Ge₃OTi₄ (No. 65)
functional: DFT-PBEsol
calculated VBM–CBM gap: 0.00 eV

C₁₀H₁₂P₂O₄ (No. 2), pressure: 1 GPa
functional: r²SCAN+D3(BJ)
calculated VBM–CBM gap: 3.77 eV

Ga2TaSbO8 (Cmmm), at 6 GPa
functional: B3LYP
calculated VBM–CBM gap: 3.78 eV

ordered Sb₂.₅P₃As₀.₅Ga (No. 160)
functional: DFT-HSE06
calculated VBM–CBM gap: 0.00 eV

Ca₂H₂O₃ (No. 164), uniaxial [112̄0] strain of -0.8%
functional: ωB97X
calculated VBM–CBM gap: 10.43 eV

hexachlorobenzene (C₆Cl₆)
functional: r²SCAN+rVV10
calculated VBM–CBM gap: 3.52 eV

Ag3GeF7 (R3m), +3% uniaxial strain along [11-20]
functional: DFT-HSE06
calculated VBM–CBM gap: 2.58 eV

Si8Ge3C3Sn2 (Pm), at 1.5 GPa
functional: SCAN+rVV10
calculated VBM–CBM gap: 0.00 eV

MoNb₂Se₂Te₄ (No. 156)
functional: HSEsol
calculated VBM–CBM gap: 0.00 eV

Ba₂GeO₆Ta (No. 123)
functional: DFT-HSE06
calculated VBM–CBM gap: 0.00 eV

PdTa (No. 129), uniaxial [100] strain of -2%
functional: MS-PBEl
calculated VBM–CBM gap: 0.00 eV

Al₃CoRu₂ (No. 123)
functional: LDA (VWN)
calculated VBM–CBM gap: 0.00 eV

Hf4GaGeSi2 (P-6m2)
functional: DFT-HSE06
calculated VBM–CBM gap: 0.00 eV

ordered In₀.₂₅Al₀.₇₅As₀.₈₇₅P₀.₁₂₅ (No. 156)
functional: SCAN+rVV10
calculated VBM–CBM gap: 1.31 eV

BiSb₃Se₃ (No. 166), with the lattice vectors of BiSb₃Te₃
functional: HSE06+D3(BJ)
calculated VBM–CBM gap: 0.00 eV

Br₄C₆O₆Ru₂ (No. 12), pressure: 8 GPa
functional: PBE0
calculated VBM–CBM gap: 4.09 eV

CaSnTe₂ (No. 123)
functional: DFT-HSE06
remark: doubtful
calculated VBM–CBM gap: 0.48 eV

ordered NaTa₀.₅Nb₀.₅O₃ (No. 146)
functional: GW (G0W0 from r²SCAN)
calculated VBM–CBM gap: 4.37 eV

Au₃In₂Ni₄ (No. 12)
functional: DFT-HSE06
calculated VBM–CBM gap: 0.00 eV

radium oxide (No. 186)
functional: HSEsol
calculated VBM–CBM gap: 2.22 eV

LaHfSbO6 (P312)
functional: DFT (LDA)
calculated VBM–CBM gap: 3.40 eV

ordered RbCdP₀.₅As₀.₅ (No. 156), with the lattice vectors of Rb₂Ge₂PAs
functional: DFT (LDA)
calculated VBM–CBM gap: 0.00 eV

TaIrCoCu (F-43m)
functional: DFT-HSE06
calculated VBM–CBM gap: 0.00 eV

AlAs₃B₃N (No. 156)
functional: DFT-HSE06
calculated VBM–CBM gap: 0.00 eV

CuHf₂IrTi₂ (No. 123), (001) plane strained biaxially by -3.6%, remaining dimensions unchanged
functional: DFT (LDA)
calculated VBM–CBM gap: 0.00 eV

HfZr2N2 (Immm)
functional: DFT-HSE06
calculated VBM–CBM gap: 0.00 eV

AlPSSi (No. 156)
functional: HSE06+D3
calculated VBM–CBM gap: 1.87 eV

InLi₃ (No. 139), with the lattice vectors of Pd₃In
functional: WC
calculated VBM–CBM gap: 0.00 eV

chalcopyrite CdSnP2 (I-42d), -1.5% biaxial strain in the (001) plane
functional: DFT (LDA)
calculated VBM–CBM gap: 0.30 eV
lab value: unstrained CdSnP2 (I-42d): band gap 1.17 eV

SrAuGe2 (Cmcm), -1% biaxial strain in the (001) plane
functional: BEEF-vdW
calculated VBM–CBM gap: 0.00 eV

LiPt₈ (No. 139)
functional: r²SCAN+rVV10
calculated VBM–CBM gap: 0.00 eV

Ag2MgGeSe3Te (Cm)
functional: SG4
remark: doubtful: the gap is so narrow that the bands may be crossed or inverted
calculated VBM–CBM gap: 0.04 eV